Calculated properties

When Zr$_3$SiP (Cmcm) is calculated with PET-OMat-S (machine-learned potential), the lowest optical phonon at the zone centre (negative if imaginary) is 81.44 cm⁻¹.

When cadmium dolomite (CdMgC$_2$O$_6$) (under uniaxial strain of -4.5% in the [11$\bar{2}$0] direction, other dimensions fixed) is calculated with HSE06 (remark: doubtful), the hole mass (harmonic mean over directions) is 2.327 m_e.

We ran OFR2 on W$_2$V (I4/mmm) (keeping the VMn$_2$ lattice) and found that its calculated band gap is 0.00 eV.

When Hf$_2$STe$_3$ (C2/m) is calculated with rev-vdW-DF2, the formation energy is -1.02 eV per atom.

When unstrained BP (zincblende, F-43m) is measured, the electron mass is 0.67 m_e (300 K). When BP (P63/mmc) (+1.5% biaxial strain in the (0001) plane, other dimensions held) is calculated with rev-vdW-DF2, the mean electron effective mass is 0.55 electron masses.

When RhV (P4/mmm) (uniaxially strained by +2% along [100]) is calculated with HSE06, the density of states within about 0.2 eV of the Fermi level is 0.799 states/eV per atom, the mean Fermi velocity is 5.760 10⁵ m/s, the energy relative to the unstrained cell is 5.638 meV/atom and the uniaxial stress, positive in tension is 6.127 GPa.

When VTlF$_8$ (Amm2) (uniaxially strained by -1% along [001]) is calculated with HSE06, the calculated smallest direct gap is 4.182 eV, the energy relative to the unstrained cell is 0.167 meV/atom and the uniaxial stress, positive in tension is -0.261 GPa.

We ran PBEsol on NiY$_2$Ge$_3$ (P6/mmm) and found that its formation energy is -0.82 eV per atom.

We ran PBEsol on GaAl2PAs2 (Imm2) (-1% biaxial strain in the (100) plane) and found that its longest distance from As to its first shell of neighbours is 2.442 Å and its strain normal to the (100) plane is 0.643 %.

We ran r2SCAN on Pb$_3$SeTe$_2$ (Cmmm) and found that its calculated band gap is 0.00 eV.

We ran SCAN on CrCoF$_6$ (R$\bar{3}$) and found that its density of states within about 0.2 eV of the Fermi level is 0.641 states/eV per atom, its spin polarisation near the Fermi level is -100 % and its largest spin moment on one atom is 3.116 μB.

We ran PBEsol on MoFeSe$_4$ (P2/c) and found that its volume is 17.8 Å³ per atom.

When Al$_2$GaInN$_4$ (P3m1) is calculated with MACE-MPA-0 (machine-learned potential), the volume is 12.2 Å³ per atom.

When TiCu$_2$BeSe$_4$ (I$\bar{4}$2m) is calculated with PET-OMAD-S (machine-learned potential), the shear modulus (Hill average) is 16.83 GPa, the Young's modulus (Hill average) is 46.94 GPa, the elastic constant C11 is 91.83 GPa, the elastic constant C12 is 74.64 GPa, the elastic constant C13 is 63.13 GPa and the elastic constant C33 is 84.04 GPa.

When ZrCaPI (R3m) (keeping the SrZrPI lattice) is calculated with r2SCAN, the mean distance to the nearest neighbour is 2.849 Å and the mean distance from the Ca site to its 3 nearest neighbours is 2.836 Å.

In the lab, SnNi3 (Fm-3m) shows a volume of 13.37 Å³/atom (diffraction). We ran HSE06 on SnNi$_3$ (I4/mmm) and found that its volume is 12.5 Å³ per atom.

When Sr3V2O8 (C2/m) is calculated with PBEsol (remark: doubtful: it relaxed to a cell whose proportions differ from the given one's by over 8%), the formation energy is -2.96 eV per atom.

We ran PBEsol+DMFT on Fe$_3$LaSr$_2$O$_9$ (P$\bar{3}$m1) (ε$_{biax}$ = +1% in the (0001) plane, all other strains zero) and found that its largest lasting moment of a d shell in the paramagnet is 4.009 μB and its largest instantaneous moment of a d shell is 4.132 μB.

When CdPd$_5$ (C2/m) is calculated with PBEsol, the density of states within about 0.2 eV of the Fermi level is 1.358 states/eV per atom.

When Ga$_2$TeSe (P$\bar{6}$m2) is calculated with rev-vdW-DF2, the formation energy is -0.42 eV per atom.

We ran r2SCAN on HfY$_4$Ge$_3$O$_{14}$ (R$\bar{3}$m) and found that its formation energy is -3.16 eV per atom.

When Al$_4$Nb (I4/m) is calculated with r2SCAN+D3(BJ)-ATM+SOC, the density of states within about 0.2 eV of the Fermi level is 0.490 states/eV per atom.

When La6UO12 (R-3) (+0.5% biaxial strain in the (0001) plane) is calculated with PBEsol (remark: without LO-TO splitting), the highest zone-center phonon frequency is 681 cm⁻¹.

When In8Al2P8BiSb (Pm) (+1% biaxial strain in the (010) plane) is calculated with vdW-DF2, the energy relative to the unstrained cell is 1.699 meV/atom and the mean in-plane stress, positive in tension is 0.918 GPa.

When Mn2Fe3Ga4 (P-3m1) (at 12 GPa) is calculated with rVV10, the calculated band gap is 0.00 eV.

When Ti$_2$HfN$_3$ (P2$_1$/m) is calculated with r2SCAN, the formation energy is -1.91 eV per atom.

When C$_6$H$_9$N$_3$S$_2$ (P2$_1$) (ε$_{biax}$ = +3% in the (001) plane, all other strains zero) is calculated with OFR2, the calculated band gap is 1.94 eV.

When VTi$_3$B$_4$ (Cm) (under uniaxial strain of +1.5% in the [100] direction, other dimensions fixed) is calculated with LAK, the calculated band gap is 0.00 eV.

When ZnHg$_2$Mg$_3$Te$_6$ (Cm) is calculated with PBEsol, the volume is 32.7 Å³ per atom.

We ran r2SCAN+D3(BJ) on C$_{34}$H$_{28}$N$_4$ (C2/m) (at p = 1.5 GPa) and found that its lowest optical phonon at the zone centre (negative if imaginary) is 28.26 cm⁻¹.

We ran HSE06+D3 on CH$_4$N$_2$Se (P2$_1$/c) (keeping the CH$_4$N$_2$S lattice) and found that its calculated smallest direct gap is 4.931 eV.

When Ir5Pd (P4/mmm) is calculated with PBEsol, the volume is 14.2 Å³ per atom.